crystal & space group & case & measured & theory & remark & result \\
\hline
hexagonal BiCu2Ca2As & P-6m2 & - & - & HISS & doubtful & calculated minimum direct energy gap 0.435 eV \\
rhombohedral PbB2SiO6 & R-3 & using the PbB2GeO6 cell parameters & - & DFT-LDA & - & calculated minimum direct energy gap 4.338 eV \\
α-AgGaO2 & R-3m & -1% biaxial strain in the (0001) plane & unstrained AgGaO2 (Pna21): band gap 2.19 eV (powder) & LAK & - & calculated minimum direct energy gap 2.316 eV \\
SrC2-I & - & (100) biaxial strain, ε∥ = +1%, ε⊥ = 0 & - & PBE0 & - & calculated minimum direct energy gap 4.527 eV \\
orthorhombic K2CsBr3 & Immm & at 2 gigapascals & - & LDA (VWN) & - & calculated minimum direct energy gap 4.132 eV \\
orthorhombic TaCa2CsO5 & Immm & - & - & HSE & - & calculated minimum direct energy gap 4.920 eV; G_Hill 60.55 GPa; E_VRH 154.3 GPa; isotropic Poisson ratio (VRH) 0.274; longitudinal sound speed in the polycrystalline material 5.788 km s⁻¹; speed of sound (shear waves, polycrystal) 3.228 km s⁻¹ \\
trigonal Al3P2Sb & P3m1 & -1.6% strain applied along the [11-20] axis & - & r²SCAN & - & calculated minimum direct energy gap 1.084 eV \\
elpasolite GaKCs2F6 & - & - & - & DFT-LDA & - & calculated minimum direct energy gap 5.938 eV \\
monoclinic SnSiO4 & P2/c & - & - & r²SCAN+rVV10 & - & calculated minimum direct energy gap 3.603 eV \\
orthorhombic Ba2GeS4 & Ama2 & - & - & PBEsol+D3 & - & calculated minimum direct energy gap 2.727 eV \\
tetragonal YRb2H5 & I4mm & - & - & HSE & - & calculated minimum direct energy gap 4.055 eV \\
orthorhombic Rb4HCl3 & Cmmm & at 6 gigapascals & - & GGA-PBEsol & - & calculated minimum direct energy gap 3.999 eV \\
trigonal GaBNP & P3m1 & - & - & r²SCAN-L & - & calculated minimum direct energy gap 0.648 eV \\
orthorhombic BeCaBaSb2 & Cmc2_1 & +1.6% isotropic strain within the (100) plane & - & HSE & - & calculated minimum direct energy gap 1.005 eV \\
CsLiCu2Br4 & I222 & -1% uniaxial strain along [100] & - & DD-RSH-CAM & doubtful: the differences between the cells may be largely numerical noise or rounding & calculated minimum direct energy gap 6.507 eV \\
cubic ZnO & F-43m & +2.4% strain applied along the [001] axis & unstrained ZnO (zinc blende, F-43m): band gap 3.27 eV & PBEsol0 & - & calculated minimum direct energy gap 3.031 eV; strain energy Es 1.376 meV/atom; uniaxial stress σ (positive in tension) 1.661 GPa \\
Ba2GeSe4 & Ama2 & -1.6% biaxial strain in the (001) plane & - & BLYP & - & calculated minimum direct energy gap 2.132 eV \\
tetragonal ZnMgTe2 & P-4m2 & -2.4% strain applied along the [001] axis & - & TM & - & calculated minimum direct energy gap 1.837 eV \\
rhombohedral SrB2PtO6 & R-3 & at 8 gigapascals & - & GGA-PBEsol & - & calculated minimum direct energy gap 2.602 eV \\
monoclinic Hg3PClI2 & Pm & - & - & HSE & - & calculated minimum direct energy gap 1.676 eV; orientationally averaged effective hole mass (harmonic average) 0.281 m0 \\
rhombohedral InGaS2 & R3m & - & - & B3PW91 & - & calculated minimum direct energy gap 2.126 eV \\
monoclinic PbZn2SeS3 & Cm & - & - & r²SCAN+SOC & - & calculated minimum direct energy gap 0.745 eV \\
monoclinic YLa3O8 & Cm & using the YLu3O8 cell parameters & - & HSE & - & calculated minimum direct energy gap 5.497 eV \\
monoclinic Mg5CaSe6 & C2/m & -0.5% isotropic strain within the (100) plane & - & DFT-LDA & - & calculated minimum direct energy gap 2.221 eV \\